| compound | space group | system | functional | remark | result | measured |
|---|---|---|---|---|---|---|
| Co1 Cu2 | Fm-3m | - | MACE-MPA-0 (machine-learned potential) | - | isotropic aggregate VP 3.644 km/s; shear sound speed (polycrystalline) 0.764 km/s; Debye temperature derived from elastic moduli 106.3 K | - |
| ordered Sn0.5Si0.5O2(010) slab | Cmmm | thickness t = 6.4 Å | r2SCAN | - | surface energy σ 1.23 J m-2 | - |
| Cd1 Mg1 S4 Zn2(010) slab | Cm | thickness t = 5.9 Å | HSE06 | - | calculated energy gap 3.66 eV | - |
| C2 Pb1 Si1 | P3m1 | Ge(Si) defect (site 3 of 3), 1 of 12 replaced | PBEsol | - | calculated occupied-unoccupied gap 0.000 eV | - |
| ordered CdSe0.2Te0.8 | R3m | - | SevenNet-l3i5 (machine-learned potential) | - | Voigt–Reuss–Hill shear modulus 12.26 GPa; isotropic Young's modulus in the Voigt–Reuss–Hill (VRH) scheme 33.04 GPa; elastic stiffness coefficient c11 56.79 GPa; elastic stiffness coefficient c12 28.66 GPa; elastic stiffness coefficient c13 23.76 GPa; elastic stiffness coefficient c33 58.93 GPa | - |
| ordered AlAs0.5P0.5(11-20) slab | P3m1 | thickness t = 7.8 Å | PBE | - | ionization potential (IP) 5.77 eV | - |
| MgNiF4 | Cmmm | - | MACE-MPA-0 (machine-learned potential) | - | Voigt–Reuss–Hill shear modulus 49.01 GPa; isotropic Young's modulus in the Voigt–Reuss–Hill (VRH) scheme 126.8 GPa | - |
| Cs1 O3 Sb1 | Pm-3m | - | r2SCAN | - | K0 133 GPa | - |
| Mg8ZnCdO10 | C2/m | - | SCAN | - | harmonic average of the effective mass of holes over crystal directions 1.998 m0 | - |
| In2GaAlAs4 | Cm | (010) surface, 8.3 Å film | r2SCAN | - | ionization potential (IP) 5.29 eV | - |
| Pb1 Sn1 Te2 | R-3m | - | SCAN | doubtful: it includes the strain energy of another functional's geometry | enthalpy of formation -0.30 eV atom⁻¹ | - |
| Ga1 In1 O4 Zn1 | R3m | Pb(Ga) defect, 1 of 4 replaced | PBE+D3(BJ) | doubtful | total magnetic moment per cell 0.018 μ_B; maximum local spin moment 0.003 μ_B | - |
| Cd1 Hg3 Te6 Zn2(010) slab | Cm | thickness t = 13.4 Å | r2SCAN | - | conduction band minimum below the vacuum level 4.08 eV | - |
| S2 Ta1 | - | ultrathin sheet | r2SCAN | - | N(E) within ~0.4 eV of EF 0.448 states/eV per atom | - |
| sinoite (Si2N2O) | - | v(Si)⁰ defect, 30-atom cell, μi = μi(pure element) | revPBE+D3(BJ) | doubtful: it includes the strain energy of another functional's geometry | E_form 12.06 eV | - |
| Au1 Cu3 | P-6m2 | Au(Cu)⁰ defect (next to 12 Cu), 36-atom cell, Au-rich growth conditions | PBE | doubtful: it includes the strain energy of another functional's geometry | E_form 0.24 eV | - |
| AlGa3N4 | Cm | (010) surface, 7.9 Å film | HSEsol | - | calculated direct band gap 3.213 eV | AlGa3N4 (alloy, P63mc): band gap = 3.95 eV (film, 106 nm, 300 K, spectroscopic ellipsometry) |
| ScIn3O6 | R3 | Cd substituting for In (site 3 of 3), 1 in 12 | PBE | doubtful: it includes the strain energy of another functional's geometry | energy of substitution 2.52 eV | - |
| Al1 Ga2 P3 | P3m1 | Sn(Ga) defect (site 2 of 2), 1 of 8 replaced | PBE+D3 | doubtful: it includes the strain energy of another functional's geometry | energy of substitution 1.74 eV | - |
| Na4Fe2ZnCdAs4 | I-42m | - | PBE | not the ground state | N(E) within ~0.4 eV of EF 0.617 states/eV per atom; near-EF spin polarization -63.08 %; maximum local spin moment 2.707 μ_B | - |
| Cl1 N1 Zr1 | R-3m | ultrathin sheet, number of layers: 1 | r2SCAN+rVV10 | - | cleavage energy Ecl 0.24 J m-2 | - |
| ordered Sb2Se1.5Te1.5 | P1 | Te(Sb)⁰ defect (site 3 of 4), 30-atom host supercell | PBE | - | calculated occupied-unoccupied gap 0.000 eV | - |
| Be3 O4 Zn1(010) slab | Amm2 | thickness t = 6.8 Å | PBE+D3 | doubtful: it includes the strain energy of another functional's geometry | surface energy σ 3.71 J m-2 | - |
| Br4 Pb1 Sn1 | C2/m | ultrathin sheet, 2 layers thick | PBE0@PBE | - | calculated energy gap 3.71 eV | - |